According to DFT (r2SCAN), Th$_2$UPt$_7$ (space group I4/mmm) has an E$_f$ of -1.1 eV/atom.

According to r2SCAN+rVV10, PbCdTeO$_6$ (space group P312) has an E$_f$ of -1.2 eV/atom.

At the DFT (r2SCAN) level, CuAl6 (space group Cmcm) shows an E$_f$ of 0.0 eV/atom.

At the DFT (r2SCAN) level, YIr$_3$B$_2$ (space group C2/m) shows an E$_f$ of -0.5 eV/atom.

At the DFT (r2SCAN) level, Li13MgO6(PO4) (space group P-4) shows an E$_f$ of -2.1 eV/atom.

At the DFT (PBE) level, LaRuB$_2$ (space group Pnma) shows an E$_f$ of -0.4 eV/atom.

At the r2SCAN+rVV10 level, palmierite-type strontium orthovanadate shows an E$_f$ of -3.2 eV/atom.

According to DFT (PBE), platinum digermanide (space group Pnnm) has an E$_f$ of -0.3 eV/atom.

According to DFT (r2SCAN), Mg$_2$Cu$_2$GaAl (space group Cmcm) has an E$_f$ of -0.2 eV/atom.

At the DFT (r2SCAN) level, rhombohedral lanthanum oxyfluoride shows an E$_f$ of -4.2 eV/atom. Measurements on it find a formation enthalpy of -1211 kJ/mol (powder, 298 K, oxide melt drop solution calorimetry).

According to r2SCAN+rVV10, zirconium(IV) chloride (space group Pca2$_1$) has an E$_f$ of -2.2 eV/atom. Measurements on ZrCl4 (P2/c) find a formation enthalpy of -233 kcal/mol (298 K).

At the r2SCAN+rVV10 level, rock-salt LuS (space group Fm-3m) shows an E$_f$ of -2.1 eV/atom. As measured, it has a formation enthalpy of -416.6 kJ/mol (powder, 298 K, Knudsen effusion mass spectrometry with Gibbs-Duhem integration).

At the r2SCAN+rVV10 level, orthorhombic Bi4ThBa (space group #63) shows an E$_f$ of -0.7 eV/atom.

At the DFT (r2SCAN) level, ErBiO$_3$ (space group Pnma) shows an E$_f$ of -2.5 eV/atom.

At the DFT (r2SCAN) level, Li$_3$Ba$_4$RhP$_2$ (space group R3m) shows an E$_f$ of -0.7 eV/atom.

At the DFT (r2SCAN) level, Na$_2$Bi$_3$Te$_6$ (space group R$\bar{3}$m) shows an E$_f$ of -0.5 eV/atom.